Calculated properties

[r2SCAN+rVV10] PtCdBi (F-43m): formation energy from the elements = -0.30 eV atom⁻¹
[HSE06] Hf2Ti3GeO12 (Pc): calculated smallest direct band-gap energy E_g,dir = 4.75 eV
[r2SCAN] CuGeSi3As3 (Cm): mean atomic volume = 20.8 A^3/atom
[harmonic phonons in HSE06 (as a correction to r2SCAN's)] Li9O4 (P-31m), element: O: HSE06 frequency of the softest zone-centre optic mode (negative when imaginary) = 202 1/cm, highest zone-centre mode wavenumber from HSE06 neglecting LO/TO splitting = 660 1/cm, HSE06 frequency of the lowest cell-doubling zone-boundary mode (imaginary modes shown as negative) = 123 1/cm, HSE06 imaginary soft-mode frequency (most negative value, 0 if none) = 0 1/cm, maximum phonon frequency (HSE06) = 714 1/cm, average vibrational frequency calculated with the HSE06 hybrid functional = 425 1/cm
[r2SCAN+U] MnFe3(PO4)4 (Pc): shear modulus = 51 GPa, Young's modulus of elasticity = 119 GPa
[r2SCAN+rVV10] NdBi2 (Cmcm): degree of current spin polarization (negative when minority-spin dominated) = 0.00 %, root-mean-square Fermi speed ⟨v_F²⟩^(1/2) = 9.15 10⁵ m/s, smallest principal plasma frequency = 3.56 eV, bulk resistivity times mean free path, ρ_0λ = 17.8 10⁻¹⁶ Ω m², resistivity–mean free path product along the most favorable axis = 13.9 10⁻¹⁶ Ω m², resistivity–mean free path product along the least favorable axis = 33.0 10⁻¹⁶ Ω m²
[Boltzmann equation in PET-MAD, on a structure that the potential relaxed and DFT didn't] ordered LuCu3In1.5Ga0.5O6 (P-31m), temperature: 300, grain: 50: fraction of the scattering of heat-carrying phonons arising from four-phonon (4ph) processes at 300 K in a Boltzmann transport calculation with a machine learning interatomic potential (MLIP) = 12.8 %, Λ_50 at 300 K (phonon BTE, MLIP) = 120.2 nm, 300 K lattice thermal conductivity (LTC) along a from the Peierls–Boltzmann equation using a machine-learned potential = 12.10 W/m·K, lattice thermal conductivity along the b axis at 300 K from the Boltzmann transport equation with a machine-learning potential = 12.10 W/m·K, κ_l,avg (grain size 50 nm, 300 K, MLIP-BTE) = 4.24 W/m·K
[r2SCAN+rVV10] Tl3TaS2 (P-6m2): formation energy from the elements = -0.66 eV atom⁻¹
[r2SCAN+rVV10] ordered Sb2Te0.5Se2.5 (P21): mean atomic volume = 29.6 A^3/atom
[linear response in r2SCAN] Cu3GeSe4 (I-42m): e-ph coupling parameter λ from the r²SCAN meta-GGA = 0.25
[r2SCAN+rVV10] 3R-WS2 (R3m): shear modulus = 42 GPa, Young's modulus of elasticity = 103 GPa [measured: WS2 (P63/mmc): Young's modulus = 302.4 GPa (monolayer)]
[r2SCAN+rVV10] HgH2PO4 (P21/c): formation energy from the elements = -1.53 eV atom⁻¹
[r2SCAN+rVV10] InTaF6 (Fm-3m): theoretical density = 3.38 g/cm3, formation energy with respect to competing phases = 64 meV per atom, atomization energy per atom = 5.08 eV atom⁻¹
[r2SCAN] Y2BiS (R-3m): formation energy from the elements = -1.61 eV atom⁻¹
[r2SCAN+rVV10] In4C6Te5 (P-3m1): incompressibility = 52 GPa
[HSE06] BaSrCeO4 (Pmc21): calculated electronic band gap = 4.18 eV
[r2SCAN] Re4Al3 (R-3): theoretical density = 13.86 g/cm3, formation energy with respect to competing phases = 301 meV per atom, atomization energy per atom = 5.88 eV atom⁻¹, density of states at the Fermi level = 0.83 per eV per atom
[r2SCAN] YBi2AlO6 (R3): formation energy from the elements = -2.35 eV atom⁻¹
[r2SCAN] Rb2Bi (Pnma): formation energy from the elements = -0.48 eV atom⁻¹
[Boltzmann equation in PET-OMat, on a structure that the potential relaxed and DFT didn't] KAgFe2O4 (P-3m1), temperature: 300: relative coherence contribution to the lattice thermal conductivity at 300 K (BTE, machine-learned potential) = 3.23 %, fraction of the scattering of heat-carrying phonons arising from four-phonon (4ph) processes at 300 K in a Boltzmann transport calculation with a machine learning interatomic potential (MLIP) = 6.3 %, Λ_50 at 300 K (phonon BTE, MLIP) = 27.3 nm, 300 K lattice thermal conductivity (LTC) along a from the Peierls–Boltzmann equation using a machine-learned potential = 11.30 W/m·K, lattice thermal conductivity along the b axis at 300 K from the Boltzmann transport equation with a machine-learning potential = 11.30 W/m·K, c-axis phonon thermal conductivity κ_ph at T = 300 K (Boltzmann transport equation, MLFF) = 5.65 W/m·K
[r2SCAN] LiAu2Tl (Cmcm): theoretical density = 11.78 g/cm3, atomization energy per atom = 2.86 eV atom⁻¹, density of states at the Fermi level = 0.329 per eV per atom
[r2SCAN] Ti4SiN3 (P63/mmc): ω_ln = 32.0 meV, clean-limit London penetration depth (r2SCAN) = 58 nm, intrinsic coherence length ξ_0 from r²SCAN = 54 nm, Fermi-surface variation of the superconducting energy gap Δ calculated with r2SCAN = 43 %, λ⟨ω²⟩ (r2SCAN) = 1069 meV²
[PBEsol] Sc3NbP4 (P63/mmc): formation energy from the elements = -1.41 eV atom⁻¹
[r2SCAN] B2O3 (P3121): formation energy from the elements = -2.50 eV atom⁻¹ [measured: B2O3 (hexagonal, P3121): formation enthalpy = -1272.8 kJ/mol (298 K)]
[HSE06] K3Cu3SeS2 (Cmcm): calculated smallest direct band-gap energy E_g,dir = 1.63 eV, calculated band gap in the presence of spin-orbit coupling = 1.62 eV
[r2SCAN] Mg2Ni9Ge8 (P6/mmm): magnetic moment = 0.00 μB per atom
[r2SCAN] Ca5Fe2N4 (P4/ncc) (remark: the magnetic order is undecided): magnetic moment = 0.00 μB per atom
[r2SCAN+U] NiGaO3 (P-1): maximum local magnetic moment = 1.03 μ_B, μ_0M = 0.00 T, magnetic energy difference ΔE = E_other − E_FM (lowest-energy other order) = -3 meV per magnetic atom
[HSE06] PbSe4 (P1), level: amset-hse06, length: 12, thickness: 3, oxide: 0.7, gates: 2, supply: 0.6, off: -8: polar optical phonon scattering rate (lower of the electron and hole values) = 70.0 per ps
[r2SCAN] Zr2O (Pnnm), (120) face: electron work function = 3.58 eV
[HSE06] ordered Mg0.2Zn0.8O (I4/m): calculated smallest direct band-gap energy E_g,dir = 4.31 eV [measured: Mg0.2Zn0.8O (alloy, Fm-3m): smallest direct gap = 4.73 eV (film, abstract says band gap)]
[r2SCAN] Hf2WB6 (R-3m): theoretical density = 11.85 g/cm3, formation energy with respect to competing phases = 100 meV per atom, atomization energy per atom = 7.16 eV atom⁻¹, density of states at the Fermi level = 0.25 per eV per atom